Simulation summary

At the PBEsol level, BiScO4 in P2/c shows a theoretical lowest direct bandgap of 1.12 eV.

According to r2SCAN, Sr₂Mg₃Al in P6₃/mmc, no. 194 has a volume per atom of 29 Å³/atom.

At the r2SCAN level, tin sesquioxide (Sn₂O₃) in R3̄, no. 148 shows a r2SCAN high-frequency relative permittivity of 4.44.

According to HSE06+D3, Pb₇CdTi₁₂O₃₂ in Cm, no. 8 has a theoretical E_gap with SO coupling of 2.81 eV, a calculated density of 6.46 g/cm³ and a decomposition energy (negative if stable) of 44 meV/atom.

At the r2SCAN level, Fe₅Al₆ in Immm, no. 71 shows a calculated density of 5.03 g/cm³, a decomposition energy (negative if stable) of 48 meV/atom, an E_coh of 4.29 eV/atom and a D(E_F) of 0.40 per eV per atom.

At the RPBE level, the (111) Sr₂Cu₃O₅ surface in Cmmm, no. 65 shows a RPBE ΔE_ads(*H) of -1.65 eV, a DFT-RPBE CH₃ adsorption energy of -0.28 eV and a ΔE(*H) − ΔE(*CH₃) (GGA-RPBE) of -1.36 eV.

At the r2SCAN level, thallium antimony telluride (TlSbTe₂) in R3̄m, no. 166 shows a volume per atom of 34 Å³/atom. When it is measured, the volume is 32.93 Å³/atom (diffraction).

According to r2SCAN, LiNdTi2O6 in Pmc21 has a modulus of rigidity of 72 GPa and an elastic modulus of 185 GPa.

According to r²SCAN+U, CaCo₁₅(CO₃)₁₆ in R3̄, no. 148 has an E_form of -1.6 eV/atom.

According to r²SCAN+rVV10, the (31-2) surface of NaGe3SbTe5 in Cm has a surface energy σ of 0.4 J/m^2.

According to r²SCAN+rVV10, Y₃Cu₂Ga in P3̄m1, no. 164 has a theoretical electronic band gap of 0.0 eV.

According to r²SCAN+U, Zn₇Ni₈CrO₁₆ in C2/m, no. 12 has a modulus of rigidity of 84 GPa and an elastic modulus of 220 GPa.